{"formula": "Cu", "sg": "No. 213", "xc": "PET-MAD-S 1.6 (machine-learned potential)", "V/N [Å3/atom]": 12, "experiment": "Cu (Fm-3m): volume = 11.81 Å³/atom (diffraction)"}
{"formula": "HfO2", "sg": "No. 181", "xc": "PET-OMAD-S (machine-learned potential)", "V/N [Å3/atom]": 24, "experiment": "HfO2 (P21/c): volume = 11.53 Å³/atom (diffraction)"}
{"formula": "Zr2CaBaO6", "sg": "No. 123", "xc": "DFT (PBEsol)", "V/N [Å3/atom]": 14}
{"formula": "LaRu3Si2", "sg": "P6/mmm", "xc": "r²SCAN+SOC", "remark": "doubtful: it relaxed to a cell whose proportions differ from the given one's by over 8%", "V/N [Å3/atom]": 17, "experiment": "LaRu3Si2 (P63/m): volume = 16.55 Å³/atom (diffraction)"}